crystal; symmetry; system; theory; remark; result; experiment
tetragonal AlLa₂O₆Sc; P4/mmm; -; PET-OMat-S (machine-learned potential); without LO-TO splitting; highest-frequency Γ mode without LO–TO splitting 725 cm⁻¹; -
monoclinic CuF₄Na₂; P2₁/c; +2% strain applied along the [010] axis; SCAN; -; net spin moment 0.1 μ_B/atom; -
orthorhombic Ge₁₁Sn₅; Pmm2; -1.5% (010) biaxial strain; r2SCAN; -; DOS near E_F (about ±0.4 eV) 0.037 states/eV per atom; -
monoclinic Al₂As₃GaIn₃P₃; Cm; -3% strain applied along the [001] axis; GLLB-SC; -; hole conductivity effective mass (directional harmonic mean) 0.276 mₑ; -
orthorhombic FeTa; Cmmm; -; PBEsol; -; net spin moment 0.0 μ_B/atom; -
monoclinic HfNiPZr; P2₁/m; -; MACE-MPA-0 (machine-learned potential); -; formation enthalpy -1.0 eV atom⁻¹; -
3C-CSi; -; -; rVV10; -; ΔE (vs. P6̄m2 phase) -1904 meV per atom; -
cubic CoSiV; F4̄3m; +1% (001) biaxial strain; PBEsol; -; average volume per atom 13 A^3/atom; unstrained CoSiV (Pnma): volume 12.23 Å³/atom (293 K, diffraction)